Simulation summary

| crystal | space group | functional | result | observed |
|---|---|---|---|---|
| orthorhombic TcP4 | Pbca | r²SCAN | net magnetic moment μ 0.0 μ_B/atom | - |
| trigonal Li2PtS3 | P-31m | r2SCAN+rVV10 | net magnetic moment μ 0.0 μ_B/atom | - |
| monoclinic AgCdF4 | C2/m | r²SCAN | formation energy per atom -1.9 eV/atom | - |
| hexagonal LaMg2RuO6 | P6_3/m | the learned potential PET-MAD, at its own relaxed structure and not DFT's | mean atomic volume of the MLFF-optimized structure 13.03 Å³ per atom; MLIP formation energy (MLIP-relaxed structures) -2.397 eV/atom; machine-learned force field energy above the hull of competing phases at MLFF-optimised geometries 127 meV per atom | - |
| monoclinic La2MoO6 | C2/m | HSE | calculated smallest valence-to-conduction band separation at the same k-point 2.66 eV | La2MoO6 (I-42m): band gap 3.65 eV (powder, absorption edge from reflection spectrum) |
| trigonal BaMnFe4O8 | P-31m | r2SCAN+U | magnetisation with non-collinear order allowed 0.00 T; EFM − E_min (minimum over collinear and non-collinear orders) 317 meV per magnetic atom | - |
| hexagonal TiCrC2 | P6_3/mmc | r²SCAN | site magnetic moment (max.) 0.32 μB | - |
| orthorhombic GdW2N4 | Pmm2 | r²SCAN | cell volume per atom 12 Å³ per atom | - |
| orthorhombic HgBr2 (mercuric bromide) | Cmc2_1 | HSE | calculated smallest valence-to-conduction band separation at the same k-point 3.28 eV | band gap 3.6 eV |
| AgScSeS | R3m | HSE | net magnetic moment μ 0.0 μ_B/atom | - |
| triclinic Cr5F13 | P-1 | r2SCAN+U | site magnetic moment (max.) 2.98 μB; Js 0.00 T; magnetic energy difference ΔE = E_other − EFM (lowest-energy other order) -20 meV per magnetic atom | - |
| monoclinic Li2FeVO4 | Cm | r²SCAN | cell volume per atom 9 Å³ per atom | - |